{"formula": "CsLiMgI4", "sg": "I-4, no. 82", "xc": "r2SCAN", "volume per atom [Å3/atom]": 46.7}
{"formula": "Ba3Co3O8", "sg": "P21/m", "xc": "r2SCAN+U", "volume per atom [Å3/atom]": 14.0}
{"formula": "ThScAl", "sg": "I4/mmm, no. 139", "xc": "r2SCAN", "volume per atom [Å3/atom]": 26.0}
{"formula": "indium antimonate", "sg": "P21212, no. 18", "xc": "r2SCANh", "volume per atom [Å3/atom]": 11.9}
{"formula": "ordered CoGa0.5Al0.5", "sg": "Fm-3m, no. 225", "xc": "r2SCAN", "volume per atom [Å3/atom]": 11.5}
{"formula": "BaSrHg", "sg": "I4mm, no. 107", "xc": "r2SCAN", "volume per atom [Å3/atom]": 42.0}
{"formula": "EuHgSnS4", "sg": "Ama2, no. 40", "xc": "r2SCAN+rVV10", "volume per atom [Å3/atom]": 25.0}
{"formula": "cerium hexaboride", "sg": "Pm-3m, no. 221", "xc": "PBE", "volume per atom [Å3/atom]": 10.0, "experiment": "volume = 10.12 Å³/atom (165 K, diffraction)"}
{"formula": "KRuO2", "sg": "C2/m", "xc": "r2SCAN+rVV10", "volume per atom [Å3/atom]": 12.5}
{"formula": "SrRu2GeB", "sg": "F222, no. 22", "xc": "PBE", "volume per atom [Å3/atom]": 18.3}
{"formula": "CsCaSbSe4", "sg": "P21, no. 4", "xc": "r2SCAN+rVV10", "volume per atom [Å3/atom]": 33.3}
{"formula": "K2Cu2HfS4", "sg": "C222", "xc": "r2SCAN+rVV10", "volume per atom [Å3/atom]": 22.4}
{"formula": "NaLuCl4", "sg": "P2/c, no. 13", "xc": "r2SCAN+rVV10", "volume per atom [Å3/atom]": 25.8}
{"formula": "Pt2RhGe", "sg": "Fmmm", "xc": "r2SCAN", "volume per atom [Å3/atom]": 14.8}
{"formula": "Nb2N3", "sg": "Pnma, no. 62", "xc": "r2SCAN", "volume per atom [Å3/atom]": 10.0}
{"formula": "Mn2Fe6O11", "sg": "C2/m, no. 12", "xc": "r2SCAN", "volume per atom [Å3/atom]": 10.8}